In the lab, unstrained CuAl2O4 (Fd-3m) shows a volume of 9.40 Å³/atom (diffraction). PBEsol gives CuAl2O4 (Fd-3m) (+1% uniaxial strain along [001]) an average volume per atom of 9 Å³/atom. HSE06 predicts that tetragonal Mg₂GdLi (No. 139) (on the lattice of Mg2GdAg) has a density of states N(E) averaged over approximately EF ± 0.4 eV of 0.523 states/eV per atom and a maximum site-projected spin moment of 7.548 μ_B. SevenNet-0 (machine-learned potential) gives tetragonal Ti₅MoCo₄ (No. 123) a formation energy per atom of -0.4 eV atom⁻¹. PBEsol+SOC predicts that Y2CoPdC (P4/mmm) has a density of states N(E) averaged over approximately EF ± 0.2 eV of 0.483 states/eV per atom. SevenNet-l3i5 (machine-learned potential) predicts that hexagonal Zr₆NiGe₂ (No. 189) has a bulk modulus B of 123 GPa. PET-OMat-S (machine-learned potential) predicts that monoclinic V₂Co₃Pt (No. 5) has a minimum optical phonon frequency ω_min at the Γ point (imaginary modes negative) of 85.55 cm^-1. PBEsol gives tetragonal Pb₄HgSe₅ (No. 139) a formation energy per atom of -0.4 eV atom⁻¹. MACE-MPA-0 (machine-learned potential) predicts that tetragonal TiNbCo₄Ag₂ (No. 115) has a bulk modulus B of 164 GPa.